DFT results

Calculations on Bi$_2$Ag$_2$O$_3$ in P-1, No. 2 with r2SCAN+rVV10 yield a calculated band gap E$_g$ of 0.00 eV. With r2SCAN, we obtain for Nb$_4$HfC$_5$ in I4/m, No. 87 a density ρ of 8.84 g/cm³, an energy relative to competing phases of 6 meV/atom, a cohesive energy per atom of 7.75 eV/atom and a D(E$_F$) of 0.32 per eV per atom. Calculations on Sr3LaWN5 in P21/m with r2SCAN yield a net magnetization of 0.00 μ_B/atom. With r2SCAN+rVV10, we obtain for Y2Cu2MgS5 in C2/m a calculated minimum direct band gap of 1.09 eV. Calculations on CuLuO$_3$ in Pnma, No. 62 with r2SCAN+U yield a rigidity modulus of 88 GPa and a Young's modulus (Y) of 231 GPa. With r2SCAN+U+rVV10, we obtain for VSn$_2$O$_3$ in P-1, No. 2 (remark: the magnetic order is undecided) a largest site-resolved magnetic moment of 1.53 μB, a J$_s$ of 0.00 T, a modulus of the electron spin polarization P(E$_F$) of 0.00 % and a FM stabilisation energy against the most favourable competing order of -6.6 meV per magnetic atom. Calculations on Zn$_5$Fe$_3$Ti$_4$ in P-6m2, No. 187 with r2SCAN yield a net magnetization of 0.17 μ_B/atom. Calculations on the (321) face of MnTc$_4$V$_3$ in Im-3m, No. 229 with r2SCAN+rVV10 yield a surface energy per unit area of 3.54 J m-2. Calculations on tin sesquioxide in P2$_1$/c, No. 14 with r2SCAN+rVV10 yield a formation energy per atom of -1.74 eV/atom. Calculations on RuMnO$_4$ in I4$_1$md, No. 109 with r2SCAN+U (remark: the magnetic order is undecided) yield a largest site-resolved magnetic moment of 2.69 μB and a J$_s$ of 0.00 T. With r2SCAN+rVV10, we obtain for FeY$_4$As$_4$O in P2$_1$/m, No. 11 a formation energy per atom of -1.81 eV/atom. Calculations on V$_3$SnO$_8$ in P1, No. 1 with r2SCAN+U yield a density ρ of 5.34 g/cm³ and an energy relative to competing phases of 32 meV/atom. Calculations on CoCaTeO$_5$ in C2/c, No. 15 with r2SCAN+U (remark: the crystal is unstable) yield a reaction energy for O$_2$ evolution of 1.90 eV per molecule. Calculations on Cr$_5$B$_4$ in Pnma, No. 62 with r2SCAN (remark: the magnetic order is undecided) yield a largest site-resolved magnetic moment of 1.55 μB, a J$_s$ of 0.00 T, a modulus of the electron spin polarization P(E$_F$) of 0.00 % and a FM stabilisation energy against the most favourable competing order of 0.0 meV per magnetic atom. With r2SCAN, we obtain for MgAg$_2$O$_2$ in P2$_1$2$_1$2, No. 18 an average volume per atom of 14.2 Å³ per atom. Calculations on BeZn$_4$O$_5$ in Cmc2$_1$, No. 36 with r2SCAN yield a density ρ of 5.51 g/cm³ and a cohesive energy per atom of 4.27 eV/atom. Calculations on CeVO4 in C2/m with r2SCAN yield a bulk elastic modulus of 94 GPa. When CeVO4 (zircon, I41/amd) is measured, the bulk modulus is 125 GPa (powder, 300 K, high-pressure synchrotron XRD). With r2SCAN+rVV10, we obtain for Ti2Ni3As4 in Pm an average volume per atom of 14.8 Å³ per atom. Calculations on MgBaP$_2$ in Pnma, No. 62 with r2SCAN+rVV10 yield a formation energy per atom of -0.96 eV/atom. With r2SCAN, we obtain for FeMnAs$_2$ in Pmc2$_1$, No. 26 an E(lowest non-altermagnetic order) − E(lowest altermagnetic order) of -26.9 meV per magnetic atom. Calculations on Li6SrIn6Ge6 in R-3m (no spin) with r2SCAN yield a density ρ of 5.03 g/cm³, a cohesive energy per atom of 2.91 eV/atom and a D(E$_F$) of 0.165 per eV per atom. With r2SCAN+U, we obtain for NbNi$_2$O$_5$ in P2/c, No. 13 a largest site-resolved magnetic moment of 1.71 μB, a J$_s$ of 0.00 T and a FM stabilisation energy against the most favourable competing order of -34 meV per magnetic atom. With r2SCAN+U, we obtain for Fe$_3$SrCsO$_6$ in P2$_1$, No. 4 a formation energy per atom of -1.99 eV/atom. Calculations on C$_5$H$_4$ in P2$_1$/m, No. 11 (scheme: MBD, parts: chains) with HSE06+MBD (on r2SCAN+rVV10's structures) yield an inter-chain binding energy per unit length at the HSE06+MBD level of 298 meV/Å. Calculations on the (10-11) surface of Mn4GaSb in P-6m2 with r2SCAN yield a surface energy per unit area of 1.02 J m-2. With r2SCAN, we obtain for aluminium titanate in C2/c, No. 15 an average volume per atom of 9.1 Å³ per atom. Calculations on CoF3 in C2/c with r2SCAN+U yield a density ρ of 4.01 g/cm³. In experiments on CoF3 (hexagonal, R-3c), the density is 3.88 g/cm³. With r2SCAN+rVV10, we obtain for ordered AlGe$_{0.75}$Si$_{0.25}$Se in Pm, No. 6 a density ρ of 3.86 g/cm³, an energy relative to competing phases of 13 meV/atom and a cohesive energy per atom of 4.14 eV/atom. With r2SCAN+U, we obtain for BeMg$_2$F$_6$ in Pnma, No. 62 a net magnetization of 0.00 μ_B/atom. With r2SCAN+rVV10, we obtain for Al$_2$GeSb$_2$ in I4$_1$md, No. 109 a density ρ of 4.39 g/cm³, an energy relative to competing phases of 70 meV/atom and a cohesive energy per atom of 3.55 eV/atom. With r2SCAN, we obtain for CoFeNb$_2$ in R-3m, No. 166 a density ρ of 8.64 g/cm³, an energy relative to competing phases of 59 meV/atom, a cohesive energy per atom of 5.61 eV/atom and a D(E$_F$) of 0.80 per eV per atom. With r2SCAN, we obtain for AlNb$_3$C in Cmcm, No. 63 a density ρ of 7.01 g/cm³, an energy relative to competing phases of 5 meV/atom, a cohesive energy per atom of 6.62 eV/atom and a D(E$_F$) of 0.41 per eV per atom.